First-principles data

Crystal  Space group  System  Theory  Remark  Result  observed
ω-Ti  -  at 4 GPa  r2SCAN  -  in-plane ρλ product 15.81 10⁻¹⁶ Ω m²; product of resistivity and electron mean free path along the c direction 17.40 10⁻¹⁶ Ω m²  -
TiCl2  Fm-3m  -  PBE  -  atomic volume 20.4 Å^3/atom  -
LiRhIn2  Fm-3m  -  rSCAN  -  mean density of states in a window of roughly ±0.2 eV centred on EF 0.350 states/eV per atom; average electron speed at the Fermi level 9.538 10⁵ m/s  -
Ti2CS  P63/mmc  -1% biaxial strain in the (0001) plane  PBEsol  -  resistivity ρ at 300 K 13.8 μΩ-cm  unstrained Ti2CS (211 MAX phase, P63/mmc): resistivity 52 μΩ cm (300 K)
zinc-blende GaAs  F-43m  -4.5% biaxial strain in the (111) plane  r2SCANh  -  calculated min. direct gap 1.540 eV  unstrained GaAs (F-43m): band gap 1.4 eV (300 K)
tetragonal PbTiO3  P4mm  -  LDA  -  calculated min. direct gap 1.891 eV  -
Mg8Sn3Si  Pm-3m  -  PBE  -  bulk modulus B 44 GPa  -
CaZn2Sb2  P-3m1  -  r2SCAN  -  unit cell dimension a 4.444 angstrom; unit-cell parameter c 7.468 angstrom; D_calc 5.386 g/cm3; average nearest-neighbour interatomic distance 2.794 angstrom; minimum first-shell coordination distance d_min of Ca 3.214 angstrom; longest Ca bond length in the first coordination shell 3.214 angstrom  a = 4.441, c = 7.464 Å (diffraction)
W2GeSi  P-6m2  -  PBEsol  -  atomic volume 15.1 Å^3/atom  -
tetragonal CsO2  I4/mmm  -  PBEsol  -  in-plane ρλ product 22.96 10⁻¹⁶ Ω m²; product of resistivity and electron mean free path along the c direction 8.047 10⁻¹⁶ Ω m²  -
KO3Br  R3m  -  PBE  -  effective mass of electrons 0.80 m_e  -
L12 ScGa3  Pm-3m  on the lattice of ScAl3  PBE  -  mean density of states in a window of roughly ±0.2 eV centred on EF 0.437 states/eV per atom  -
NbN  P63mc  -  r2SCAN  -  mean density of states in a window of roughly ±0.2 eV centred on EF 0.255 states/eV per atom; average electron speed at the Fermi level 3.239 10⁵ m/s; structural energy difference relative to the P63/mmc form 408.0 meV/atom  -
LaScInN3  I4mm  on the lattice of YScInN3  PBEsol  doubtful: the gap is so narrow that the bands may be crossed or inverted  calculated electronic band gap 0.13 eV  -
cubic Na3SbSe4  -  -  PET-OMat-S (machine-learned potential)  -  atomic volume 27.0 Å^3/atom  volume 26.38 Å³/atom (diffraction)
InAlPAs  P3m1  +1.5% biaxial strain in the (0001) plane, other dimensions held  AM05  -  strain energy Es 5.315 meV/atom; average in-plane stress (tensile positive) 2.323 GPa  -
TiAl3  I4/mmm  on the lattice of VAl3  PBE  -  mean density of states in a window of roughly ±0.2 eV centred on EF 0.433 states/eV per atom; average electron speed at the Fermi level 4.570 10⁵ m/s  -
InGaN2  R3m  -  PBEsol  -  calculated electronic band gap 0.19 eV  In0.5Ga0.5N (alloy, wurtzite, P63mc): band gap 1.75 eV (film, 295 K, optical absorption)
C  Fd-3m  at 9 GPa  HSE06@PBE  -  calculated electronic band gap 5.33 eV  C (diamond, Fd-3m) at ambient pressure: band gap 5.5 eV (298 K)
CsCl-type RuSi  -  -  r2SCAN  -  calculated electronic band gap 0.00 eV  RuSi (P213): band gap 0.26 eV (electrical transport)
Zr3InN4  Pm-3m  -  PBE  doubtful  mean density of states in a window of roughly ±0.4 eV centred on EF 0.303 states/eV per atom  -
BN  F-43m  at 4 GPa  PET-MAD-S 1.6 (machine-learned potential)  -  average κL at 300 K 907.1 W/m-K; direction-averaged lattice contribution to the thermal conductivity at 300 K with every element isotopically pure 1765 W/m-K  BN (cubic, F-43m) at ambient pressure: thermal conductivity 749 W/(m K) (300 K)
Zn2SeTe  R3m  -  PBEsol  -  bulk modulus B 57 GPa  -
PdZn  P4/mmm  on the lattice of NiZn  PBEsol  -  single-crystal elastic constant C13 352.2 GPa; single-crystal elastic constant C33 428.3 GPa; single-crystal elastic constant C44 187.7 GPa; νH 0.359; polycrystalline longitudinal sound velocity 6.647 km/s; aggregate shear-wave velocity VS 3.119 km/s  -